Calculated properties

## ordered GaAs0.75Sb0.25 in R3m, #160, -0.8% biaxial strain in the (0001) plane
r2SCAN results
strain along the (0001) plane normal: 0.343 %

## trigonal antimony triiodide, +1% biaxial strain in the (0001) plane
PBE+D3 results
volume per atom: 40.6 Å³/atom
experiment: unstrained SbI3 (R-3): volume 42.20 Å³/atom (diffraction)